DFT (PBE) gives Ru2Co3Ni5 [P-6m2] a volume of 12 Å³ per atom.
r2SCAN meta-GGA gives InNbTe4 [Imma] (on the lattice of BiNbTe4) a mean distance to the nearest neighbour of 2.850 Å and a mean distance from the In site to its 6 nearest neighbours of 3.031 Å.
DFT (PBE) gives TiMoCoAl5 [P4/mmm] (+1.5% uniaxial strain along [100]) a volume of 15 Å³ per atom.
DFT-LDA gives HfWO4 [P2_1/c] (+0.5% uniaxial strain along [010]) a longest distance from Hf to its first shell of neighbours of 2.125 Å and a mean transverse strain of -0.222 %.
DFT (PBEsol) gives germanium monoxide (GeO) [R-3m] (on the lattice of NiO) an elastic constant C11 of 484.7 GPa, an elastic constant C12 of 484.8 GPa, an elastic constant C13 of 604.1 GPa, an elastic constant C33 of 324.3 GPa and an elastic constant C44 of 135.0 GPa.
HSE06@PBE predicts that Na4Br3Cl [Pm-3m] (-1% biaxial strain in the (001) plane) has a computed smallest direct gap of 5.617 eV.
DFT (PBE) gives HfZr2GeO8 [P-4m2] a formation energy of -2.8 eV per atom.
DFT-LDA gives VPtSSe3 [P3m1] (remark: doubtful: it includes the strain energy of another functional's geometry) a formation energy of -0.6 eV per atom.
WC predicts that ordered Sc0.5In0.5N [P4/mmm] has an energy relative to the C2/m order of 28.86 meV/atom.
r2SCAN meta-GGA predicts that cubic VFeSb (remark: doubtful: a missing or small moment may come from starting with too little spin, or none) has an electron effective mass of 0.56 electron masses.
rigid-ion Morse (force field) gives ordered SrZr0.5Ti0.5O3 [P4mm] (remark: doubtful) a volume of 13 Å³ per atom.
DFT (PBE) predicts that SrCaNCl [R3m] (+2.4% biaxial strain in the (0001) plane) has a volume of 22 Å³ per atom.
mBJ gives ordered WSe1.5Te0.5 [P3m1] (at 4 GPa) a hole mass (harmonic mean over directions) of 0.838 m_e.
DFT (PBE) gives Co2FeSi [Fm-3m] a formation energy of -0.4 eV per atom. In the lab, it shows a formation enthalpy of -154 kJ/mol (powder, 298 K, high-temperature direct synthesis calorimetry).
DFT (PBEsol) predicts that Sn2GeSi [Pmm2] has a lattice constant a of 4.229 Å, a lattice constant b of 4.284 Å, a lattice constant c of 6.090 Å, a density of 5.089 g/cm³ and a mean distance to the nearest neighbour of 2.551 Å.
DFT (PBE) gives alpha-cadmium diphosphide an energy relative to the P43212 structure of 0.31 meV/atom.
PET-OMAD-S (machine-learned potential) gives Si2VMo2N5 [R3m] (+1.5% uniaxial strain along [0001]) an energy relative to the unstrained cell of 2.720 meV/atom and a uniaxial stress, positive in tension of 6.918 GPa.
DFT (PBE) gives Hg3PO4Cl [P2_13] a volume of 16 Å³ per atom. Measurements on it find a volume of 15.83 Å³/atom (diffraction).
vdW-DF-cx predicts that IrCo2Ag [P4/mmm] has a magnetic moment of 1.1 μB per atom.
HSE06@PBE predicts that ordered Mg0.5Zn0.5O [R-3m] (-1.2% biaxial strain in the (0001) plane) has a computed band gap of 4.6 eV. Experiment gives Mg0.5Zn0.5O (alloy) a band gap of 4.5 eV (film).
MACE-MPA-0 (machine-learned potential) gives Mg3Zn4O7 [Cm] (Cm order with 52% unlike pairs) an energy relative to the Cm order with 48% unlike pairs of -0.599 meV/atom.
PBE+D3(BJ) predicts that LiH2N [P4_2/ncm] (remark: without LO-TO splitting) has a highest zone-center phonon of 3317 cm⁻¹. As measured, LiH2N (tetragonal lithium amide, I-4) has a highest zone-centre phonon of 3324 cm⁻¹ (powder, Raman microscopy).
r2SCAN meta-GGA gives InGa5As6 [P3m1] (-1% uniaxial strain along [0001]) an energy relative to the unstrained cell of 1.113 meV/atom and a uniaxial stress, positive in tension of -1.506 GPa.
PBE+D3(BJ) predicts that hafnium diselenide (HfSe2) [Pa-3] has a formation energy of -1.0 eV per atom.